Compound; Space group; Case; Method; Remark; Result; experimental value
Sn2Ta2S7Se; P3m1, #156; -; r2SCAN+rVV10; -; lowest optical phonon at the zone centre (negative if imaginary) 17.48 cm⁻¹; -
Sn2AuAg; P4/mmm, #123; -; HSE06; -; lowest optical phonon at the zone centre (negative if imaginary) 24.47 cm⁻¹; -
ScVB4; P6/mmm; -; PET-MAD-S 1.6 (machine-learned potential); -; lowest optical phonon at the zone centre (negative if imaginary) 253.7 cm⁻¹; -
Ce2N2Se; P-3m1, #164; -; PBEsol+SOC; -; lowest optical phonon at the zone centre (negative if imaginary) 121.1 cm⁻¹; -
trigonal Se; P3121; at 2 GPa; r2SCAN+D3(BJ); -; "lowest optical phonon at the zone centre (negative if imaginary) 127.4 cm⁻¹; mean lattice thermal conductivity at 300 K 3.542 W/(m K); lattice thermal conductivity across the c axis at 300 K 1.992 W/(m K); lattice thermal conductivity along the c axis at 300 K 6.642 W/(m K); mean lattice thermal conductivity at 300 K with a single isotope of each element 3.618 W/(m K)"; "Se (P3221) at ambient pressure: thermal conductivity 4.52 W/(m K) (along c, 300 K, recommended value from a compilation of measurements); Se (gray, P3121) at ambient pressure: thermal conductivity 1.31 W/(m K) (in the basal plane, 300 K); Se (hexagonal, P3121) at ambient pressure: thermal conductivity 0.02 W/(cm K) (300 K)"
wurtzite InAs; -; +1.6% uniaxial deformation along [0001]; vdW-DF2; -; lowest optical phonon at the zone centre (negative if imaginary) 39.98 cm⁻¹; -
Zn3HgTeSe3; Pm, #6; -; Stillinger-Weber (force field); -; lowest optical phonon at the zone centre (negative if imaginary) 58.80 cm⁻¹; -
MgCd2ZnO4; Imma; -; MACE-MPA-0 (machine-learned potential); -; lowest optical phonon at the zone centre (negative if imaginary) 93.23 cm⁻¹; -
Sn4Ag2Pd; R-3m, #166; -; r2SCAN; -; lowest optical phonon at the zone centre (negative if imaginary) 35.80 cm⁻¹; -
ZnSr2O3; Pnma, #62; -; r2SCAN; -; lowest optical phonon at the zone centre (negative if imaginary) 57.38 cm⁻¹; -
HfNbS4; P-6m2, #187; -; rVV10; -; lowest optical phonon at the zone centre (negative if imaginary) 21.00 cm⁻¹; -
Hg4SSe2Te; R3m, #160; -; PET-OMat-S (machine-learned potential); -; lowest optical phonon at the zone centre (negative if imaginary) 18.85 cm⁻¹; -
HgTe; F-43m; -4.5% biaxial strain in the (001) plane, other dimensions held; r2SCAN; -; lowest optical phonon at the zone centre (negative if imaginary) 122.2 cm⁻¹; -
Hg7SeTe6; R3m, #160; -; r2SCAN; "metallic, and in good metals electrons carry most of the heat; the lattice part leaves out scattering by electrons, so may be too high"; "lowest optical phonon at the zone centre (negative if imaginary) 12.79 cm⁻¹; mean lattice thermal conductivity at 300 K 0.680 W/(m K); lattice thermal conductivity across the c axis at 300 K 0.629 W/(m K); lattice thermal conductivity along the c axis at 300 K 0.784 W/(m K); mean lattice thermal conductivity at 300 K with a single isotope of each element 0.681 W/(m K)"; -
InZn2N; P63/mmc, #194; -; PET-MAD-S 1.6 (machine-learned potential); -; lowest optical phonon at the zone centre (negative if imaginary) -43.44 cm⁻¹; -
AlIrTaLi; F-43m, #216; -; r2SCAN+D3(BJ); -; "lowest optical phonon at the zone centre (negative if imaginary) 176.5 cm⁻¹; mean electronic relative permittivity 18.44; long-wavelength refractive index (mean over directions) 4.294; birefringence (extraordinary less ordinary index) 0.000"; -
RbSrCO3F; P-6m2; +2% biaxial strain in the (10-10) plane, other dimensions held; r2SCAN; -; "lowest optical phonon at the zone centre (negative if imaginary) 78.65 cm⁻¹; mean electronic relative permittivity 2.273; long-wavelength refractive index (mean over directions) 1.508"; -
GaN; -; +2.25% shear deformation between [1-100] and [11-20]; HISS; -; lowest optical phonon at the zone centre (negative if imaginary) 150.9 cm⁻¹; -
In5PAs2Sb2; C2/m; +4.5% shear strain between [001] and [010]; PBEsol; -; lowest optical phonon at the zone centre (negative if imaginary) 34.91 cm⁻¹; -
Hg3CdS4; P-43m, #215; -; HSE06; -; lowest optical phonon at the zone centre (negative if imaginary) 26.32 cm⁻¹; -
MnCrNb2; Fm-3m, #225; +1% uniaxial deformation along [001]; HISS; -; lowest optical phonon at the zone centre (negative if imaginary) 235.0 cm⁻¹; -
IrPdNi2Si2; P4mm; -; PBEsol; -; lowest optical phonon at the zone centre (negative if imaginary) 115.7 cm⁻¹; -
VMo2B2; P4/mbm; -; PBEsol; -; "lowest optical phonon at the zone centre (negative if imaginary) 143.0 cm⁻¹; resistivity from phonons at 300 K (in the basal plane) 18.90 μΩ cm; resistivity from phonons at 300 K (along c) 42.14 μΩ cm; electron-phonon coupling constant λ 0.513; electrons' mean free path at 300 K 4.987 nm"; -
Cs2Ga2As2O; C2/m; -; r2SCAN; -; lowest optical phonon at the zone centre (negative if imaginary) 49.42 cm⁻¹; -
ZnAg2Cu2; I4/mmm, #139; using the Pd2Ag2Zn cell parameters; PET-OMat-S (machine-learned potential); -; lowest optical phonon at the zone centre (negative if imaginary) 65.86 cm⁻¹; -
Co5MnP; P4/mmm, #123; -; r2SCAN; doubtful; lowest optical phonon at the zone centre (negative if imaginary) 56.17 cm⁻¹; -
AlSbAs2; Cm, #8; -; r2SCAN; -; lowest optical phonon at the zone centre (negative if imaginary) 81.94 cm⁻¹; -
Hg2LiBSe4; I-4, #82; -; r2SCAN; -; lowest optical phonon at the zone centre (negative if imaginary) 27.87 cm⁻¹; -
BaMgPt2Si; I-4m2; -; PBEsol; -; "lowest optical phonon at the zone centre (negative if imaginary) 72.14 cm⁻¹; resistivity from phonons at 300 K (in the basal plane) 25.63 μΩ cm; resistivity from phonons at 300 K (along c) 56.92 μΩ cm; electron-phonon coupling constant λ 0.591; electrons' mean free path at 300 K 4.372 nm"; -
Mg2BaP2; I4/mmm, #139; -; PBEsol; -; "lowest optical phonon at the zone centre (negative if imaginary) 61.20 cm⁻¹; mean lattice thermal conductivity at 300 K 3.602 W/(m K); lattice thermal conductivity across the c axis at 300 K 4.448 W/(m K); mean lattice thermal conductivity at 300 K with a single isotope of each element 3.696 W/(m K)"; -
BiPbCu; F-43m, #216; under 3 GPa pressure; SG4; -; lowest optical phonon at the zone centre (negative if imaginary) 84.93 cm⁻¹; -
Li4SrN2; I41/amd; -; PBEsol; -; lowest optical phonon at the zone centre (negative if imaginary) 74.33 cm⁻¹; -